DFT results

Compound & Symmetry & Case & Theory & Remark & Result & measured \\
\hline
tantalum niobium titanium nitride (TaNb$_2$TiN$_4$) & P3m1 & - & PBEsol & - & V/N 10.4 Å³ per atom & - \\
Ba4SbBiO & I4mm & - & r2SCAN0+SOC & - & calculated bandgap energy 1.58 eV & - \\
intermetallic V$_2$CuGa & P4/mmm & - & PET-OMat-S (machine-learned potential) & - & bulk modulus 139 GPa & - \\
ilmenite O$_3$SnZn & - & under uniaxial strain of +3.6% in the [0001] direction & HISS & - & V/N 11.5 Å³ per atom & - \\
zinc oxide (ZnO) & I4cm & -1.5% isotropic strain within the (110) plane & r2SCAN & - & strain component in the direction normal to (110) 1.252 % & - \\
intermetallic MnIr$_2$ & Cmmm & under uniaxial strain of +3.6% in the [010] direction & PBEsol & - & near-Fermi-level density of states (DOS, window half-width ≈ 0.2 eV) 0.953 states/eV per atom; spin polarisation in the vicinity of the Fermi level 34.68 %; maximum site-projected spin moment 2.569 μB & - \\
ZrSSe & R-3m & on the lattice of PtSSe & r2SCAN+D3(BJ) & - & lowest q = 0 optical phonon frequency ν$_{opt}$ (minus sign if imaginary) 50.51 cm-1 & - \\
C$_2$SiTi$_2$W & P-6m2 & - & HSE06 & - & calculated bandgap energy 0.00 eV & - \\
intermetallic VWCr$_2$ & Fm-3m & - & SOGGA & - & near-Fermi-level density of states (DOS, window half-width ≈ 0.2 eV) 0.542 states/eV per atom; average Fermi velocity 5.214 10⁵ m/s & - \\
AsP$_7$Sr$_5$ & Cm & - & r2SCAN+D4 & - & calculated bandgap energy 1.33 eV & - \\
Al$_2$Bi$_3$GaH$_3$Rb$_3$ & R3 & under uniaxial strain of +1% in the [1-100] direction & r2SCAN & - & calculated bandgap energy 0.57 eV & - \\
intermetallic ScTiCo$_4$ & F-43m & - & PET-OMat-S (machine-learned potential) & - & lowest q = 0 optical phonon frequency ν$_{opt}$ (minus sign if imaginary) 126.8 cm-1 & - \\
ordered ZnIn$_{0.5}$Al$_{1.5}$O$_4$ & R-3m & - & PBEsol & - & heat of formation -2.37 eV/atom & - \\
Au2AgGa2 & P-3m1 & - & AM05 & - & V/N 18.6 Å³ per atom & - \\
intermetallic Mo$_2$Sn$_3$Pb & Fmm2 & - & PET-OMat-S (machine-learned potential) & - & polycrystalline shear wave velocity 2.622 km s⁻¹; Debye temperature from elastic constants 310.6 K & - \\
zinc-blende ZnS & F-43m & -0.5% biaxial strain in the (111) plane & Stillinger-Weber (force field) & - & V/N 19.7 Å³ per atom & unstrained ZnS (F-43m): volume = 20.51 Å³/atom (diffraction) \\
Sr2Sn4TeS5 & C2 & - & HSE06 & doubtful: it includes the strain energy of another functional's geometry & formation energy referenced to the Immm phases of SrSn$_2$Te$_3$ and SrSn$_2$S$_3$ 10.55 meV atom⁻¹ & - \\
Au2AgSb2Sn & P-4m2 & - & r2SCAN & - & near-Fermi-level density of states (DOS, window half-width ≈ 0.2 eV) 0.289 states/eV per atom; direction-averaged Drude plasma frequency 5.035 eV; intraband plasma energy for polarisation parallel to the basal plane 4.699 eV; ħω_p,c 5.648 eV; product of resistivity and electron mean free path, averaged over directions 17.86 10⁻¹⁶ Ω m²; product of resistivity and electron mean free path in the ab plane 19.33 10⁻¹⁶ Ω m² & - \\
lutetium zirconium palladium antimonide (LuZrPd$_2$Sb$_2$) & P-3m1 & lattice parameters set to LaZrPd$_2$Sb$_2$ values & PBEsol+SOC & - & near-Fermi-level density of states (DOS, window half-width ≈ 0.2 eV) 0.620 states/eV per atom & - \\
ordered Cd$_{0.2}$Hg$_{0.8}$Se$_{0.6}$Te$_{0.4}$ & Imm2 & +1.6% biaxial (001) strain at constant perpendicular cell length & SOGGA & - & lowest q = 0 optical phonon frequency ν$_{opt}$ (minus sign if imaginary) 20.15 cm-1 & - \\
O$_3$SZn$_4$ & I-42m & at a pressure of 4 GPa & r2SCAN & - & V/N 13.0 Å³ per atom & - \\
lithium mercury bismuth fluoride (LiHgBiF$_6$) & P3 & - & evGW@r2SCAN & - & calculated direct gap E$_g$,dir 7.256 eV & - \\
Ga3AlP2Sb2 & R3m & - & PBEsol & - & stiffness matrix element C44 31.98 GPa; Poisson's ratio (Voigt–Reuss–Hill average) 0.268; theoretical Vickers hardness (H$_v$, empirical model) 5.224 GPa; polycrystalline longitudinal sound velocity 4.861 km s⁻¹; polycrystalline shear wave velocity 2.737 km s⁻¹; Debye temperature from elastic constants 312.8 K & - \\
intermetallic Mo$_2$Pd$_5$Ir & Amm2 & - & SevenNet-0 (machine-learned potential) & without LO-TO splitting & highest-frequency Γ mode without LO–TO splitting 201 cm-1 & - \\